Computed values

Mn3 O8 Ta2 in I41/a / HSE06 / V/N 12.0 A^3/atom [measured: volume = 11.81 Å³/atom (100 K, diffraction)]
α-cadmium sulfate / PBE / V/N 13.1 A^3/atom [measured: volume = 12.12 Å³/atom (diffraction)]
As1 I1 Se1 in P21/c / HSE06 / V/N 34.5 A^3/atom [measured: volume = 30.09 Å³/atom (diffraction)]
B5 Ba1 K1 O9 in P21/c / HSE06+D3 / V/N 12.1 A^3/atom [measured: volume = 12.29 Å³/atom (296 K, diffraction)]
Bi2 Ge3 O9 in P63/m / PBE+D3 / V/N 15.2 A^3/atom [measured: volume = 14.86 Å³/atom (diffraction)]
sulvanite Cu3VS4 / r2SCAN / V/N 19.4 A^3/atom [measured: volume = 19.59 Å³/atom (diffraction)]
NiPS3 in C2/m / RPBE (remark: it relaxed far from the starting structure) / V/N 24.8 A^3/atom
Rh3 Sc1 in Pm-3m / optB86b-vdW / V/N 14.8 A^3/atom [measured: volume = 14.83 Å³/atom (diffraction)]
klockmannite CuSe in P63/mmc / HSEsol / V/N 19.5 A^3/atom [measured: volume = 19.31 Å³/atom (diffraction)]
LuCoC2 in Amm2 / AM05 / V/N 11.1 A^3/atom
Ti2InC in P63/mmc / PBE0 / V/N 14.8 A^3/atom
Bi2Mo3O12 (dibismuth trimolybdenum dodecaoxide) in P21/c / r2SCAN+D4 / V/N 13.9 A^3/atom [measured: volume = 14.13 Å³/atom (296 K, diffraction)]